Crystal & Symmetry & System & Theory & Mean atomic volume [Å³/atom] & measured \\
\hline
PbHfO3 & R3m & -1.5% biaxial strain in the (0001) plane & WC & 14.1 & unstrained PbHfO3 (Pbam): volume = 14.10 Å³/atom (100 K, diffraction) \\
LuYH$_4$S$_4$Cl$_2$ & Pm & - & r²SCAN+rVV10 & 17.9 & - \\
SnPb5Si2 & I-4 & - & rev-vdW-DF2 & 35.9 & - \\
AlAuTe$_2$ & I$\bar{4}$2d & - & vdW-DF2 & 33.7 & - \\
CrV$_3$Mo$_2$Nb$_2$C$_4$ & I4mm & - & PBEsol & 11.4 & - \\
Rb2As2Cl3F5 & P1 & - & r2SCAN & 25.6 & - \\
SnPtS4 & P3m1 & 1 + 1 superlattice & PET-MAD-S 1.6+D3(BJ) (machine-learned potential) & 20.7 & - \\
Cu$_2$BaSi & Pmmn & - & SevenNet-l3i5 (machine-learned potential) & 21.4 & - \\
Ca2SnO4 & Pbam & +1.5% biaxial strain in the (001) plane & PET-MAD-S 1.6 (machine-learned potential) & 13.3 & unstrained Ca2SnO4 (Pbam): volume = 13.02 Å³/atom (diffraction) \\
SnB$_2$TiS$_6$ & R$\bar{3}$ & +0.5% isotropic strain within the (0001) plane & PET-OMat-S (machine-learned potential) & 20.4 & - \\
barium manganate(V) & R$\bar{3}$m & - & HSE06 & 15.6 & volume = 15.53 Å³/atom (295 K, diffraction) \\
V3Pd6ZnCd2 & Cmmm & - & PBEsol & 14.6 & - \\
O & C2/m & - & rev-vdW-DF2 & 11.8 & - \\
BiCdS$_2$Br & C2/m & - & r2SCAN & 25.4 & volume = 24.94 Å³/atom (293 K, diffraction) \\
RbO3Br & R3m & - & LAK & 17.7 & - \\
Ir$_2$VTaO$_8$ & Immm & +1% isotropic strain within the (001) plane & PET-OMat-S (machine-learned potential) & 11.5 & - \\